{"compound": "ordered In0.4Al0.6As", "space_group": "I-4m2, tetragonal", "system": "with the lattice vectors of Ga2Al3As5", "method": "r2SCAN", "remark": "without LO-TO splitting", "highest zone-center phonon frequency [cm-1]": 407}
{"compound": "ordered Cr2Al0.5In0.5B2", "space_group": "C2/m, monoclinic", "method": "LDA", "calculated band gap [eV]": 0.00}
{"compound": "Rh2PdAl", "space_group": "P4/mmm, tetragonal", "method": "optB88-vdW", "remark": "doubtful: it includes the strain energy of another functional's geometry", "formation energy [eV/atom]": -0.45}
{"compound": "ScTi4Cu", "space_group": "P4/mmm, tetragonal", "method": "PBEsol", "bulk modulus [GPa]": 100}
{"compound": "BiGaO3", "space_group": "Pmc21", "method": "PBEsol", "elastic Debye temperature [K]": 352.9}
{"compound": "Te2SeSO8", "space_group": "Cm, monoclinic", "system": "+3% equibiaxial strain in (010), other strain components zero", "method": "DD-r2SCANH", "calculated band gap [eV]": 5.21}
{"compound": "TaAg2In", "space_group": "P4mm, tetragonal", "method": "LDA", "formation energy [eV/atom]": 0.10}
{"compound": "BaSb2O6", "space_group": "C2/m", "method": "PBEsol", "mean electron effective mass [m_e]": 0.43}
{"compound": "rhombohedral Al4C3", "space_group": "R-3m, rhombohedral", "system": "+2% biaxial strain parallel to (10-10)", "method": "PET-OMAD-S (machine-learned potential)", "energy relative to the unstrained cell [meV/atom]": 9.223, "mean in-plane stress, positive in tension [GPa]": 6.260}
{"compound": "ordered CaS0.25Se0.75", "space_group": "Cmmm, orthorhombic", "method": "PBEsol", "calculated band gap [eV]": 1.90}
{"compound": "ordered GaTe0.5Se0.5", "space_group": "R-3m, rhombohedral", "method": "HSE06", "elastic Debye temperature [K]": 200.8}
{"compound": "Cd2GeSe4", "space_group": "I-4, tetragonal", "method": "PBEsol", "hole mass (harmonic mean over directions) [m_e]": 0.230}
{"compound": "Rb2SnCl2Br4", "space_group": "C2/m, monoclinic", "method": "HISS", "calculated smallest direct gap [eV]": 3.179}
{"compound": "Na2AcYSe4", "space_group": "P2/m, monoclinic", "method": "r2SCAN", "formation energy [eV/atom]": -1.98}
{"compound": "Si2Ge3C", "space_group": "Cm, monoclinic", "method": "PET-OMAD-S (machine-learned potential)", "bulk modulus [GPa]": 100}
{"compound": "ZnSb2Se", "space_group": "R3m", "method": "vdW-DF3-opt2", "remark": "doubtful: the gap is so narrow that the bands may be crossed or inverted", "calculated band gap [eV]": 0.10}
{"compound": "CaAl2S4", "space_group": "R-3m, rhombohedral", "system": "shear strain of +3% between the [1-100] and [0001] directions", "experiment": "unstrained CaAl2S4 (Fddd): band gap 4.83 eV (single crystal, 13 K, optical absorption)", "method": "PBEsol+D3(BJ)", "calculated smallest direct gap [eV]": 1.644}
{"compound": "Lu2ZrP3", "space_group": "I4/mmm, tetragonal", "method": "PBEsol", "remark": "doubtful: it relaxed to a cell whose proportions differ from the given one's by over 8%", "volume [Å³/atom]": 19.2}
{"compound": "In3GaP2Sb2", "space_group": "Pmm2", "method": "r2SCAN", "density [g/cm³]": 5.209, "mean distance to the nearest neighbour [Å]": 2.617, "lattice constant a [Å]": 4.315, "lattice constant b [Å]": 4.338, "lattice constant c [Å]": 12.26, "mean distance from the Ga site to its 4 nearest neighbours [Å]": 2.565}
{"compound": "Ta3Ga", "space_group": "Pmmn, orthorhombic", "method": "HSE06", "calculated band gap [eV]": 0.00}
{"compound": "D022 VNi3", "system": "uniaxially strained by +1.6% along [001], zero transverse strain", "method": "PBEsol", "remark": "without LO-TO splitting", "highest zone-center phonon frequency [cm-1]": 275}
{"compound": "ordered Sn0.375Si0.625", "space_group": "I-42m, tetragonal", "method": "LDA", "calculated band gap [eV]": 0.46}
{"compound": "CsKBr2", "space_group": "R-3m", "system": "at 3 GPa", "method": "HISS", "calculated band gap [eV]": 6.36}
{"compound": "GaAl3N4", "space_group": "Cm", "method": "r2SCAN", "volume [Å³/atom]": 10.6}